Compound & Symmetry & Theory & Volume [Å³/atom] & measured \\
\hline
rhombohedral CuInC$_2$O$_6$ & R$\bar{3}$, #148 & MACE-MPA-0 (machine-learned potential) & 11 & - \\
LiIn & Pm-3m & PBEsol & 19 & LiIn (Fd-3m): volume 19.53 Å³/atom (diffraction) \\